{"formula": "perovskite LaWN₃", "xc": "GGA-PBE", "atomic volume [Å3/atom]": 13.1}
{"formula": "Cs2ReI6", "sg": "Fm-3m", "xc": "GGA-PBE", "magnetization M [μ_B/atom]": 0.00}
{"formula": "orthorhombic CaLa₂NiO₆", "sg": "Cmc2₁", "xc": "r2SCAN+U", "enthalpy of formation [eV/atom]": -2.67}
{"formula": "Li3Nd2ErSe2S4", "sg": "P-3m1", "case": "start: r²SCAN", "xc": "GW (G0W0@r2SCAN)", "remark": "4f levels left out", "calculated E_g [eV]": 3.04}
{"formula": "monoclinic Eu₃(BO₃)₂", "sg": "C2/m", "xc": "r²SCAN", "atomic volume [Å3/atom]": 13.0, "expt.": "Eu3(BO3)2 (R-3c): volume 13.54 Å³/atom (diffraction)"}
{"formula": "CsAgBr2", "sg": "Cmcm", "xc": "r²SCAN", "magnetization M [μ_B/atom]": 0.00}
{"formula": "In2IrO6", "sg": "P42/mnm", "xc": "r²SCAN", "calculated minimum vertical gap between the valence and conduction bands [eV]": 0.23}
{"formula": "orthorhombic BaPbUO₆", "sg": "Cmcm", "xc": "r²SCAN", "atomic volume [Å3/atom]": 15.2}
{"formula": "brownmillerite-type Sr₂MnGaO₅", "xc": "GGA-PBE", "crystal density [g cm⁻³]": 5.14, "formation energy with respect to competing phases [meV per atom]": 10, "cohesive energy per atom [eV/atom]": 5.12}
{"formula": "tetragonal LiGaO₂", "sg": "P4/mmm", "xc": "GGA-PBE", "shear elastic modulus [GPa]": 112, "Young's modulus E [GPa]": 272}
{"formula": "monoclinic RbTl₃PbTe₃", "sg": "C2/m", "xc": "r2SCAN+rVV10", "crystal density [g cm⁻³]": 7.91, "formation energy with respect to competing phases [meV per atom]": -3, "cohesive energy per atom [eV/atom]": 2.87}
{"formula": "orthorhombic CsAsTeO₆", "sg": "Imma", "xc": "r²SCAN", "enthalpy of formation [eV/atom]": -1.37}
{"formula": "MgAlV3N5", "sg": "P3m1", "xc": "r²SCAN", "bulk elastic modulus [GPa]": 287}
{"formula": "monoclinic Ti₆O", "sg": "C2/m", "xc": "GGA-PBE", "magnetization M [μ_B/atom]": 0.00}
{"formula": "Rb2SbBr6", "sg": "Fm-3m", "xc": "r2SCAN+rVV10", "magnetization M [μ_B/atom]": 0.00}
{"formula": "tetragonal Rb₂NaMnBr₆", "sg": "I4/m", "xc": "r2SCAN+U", "magnetization M [μ_B/atom]": 0.40}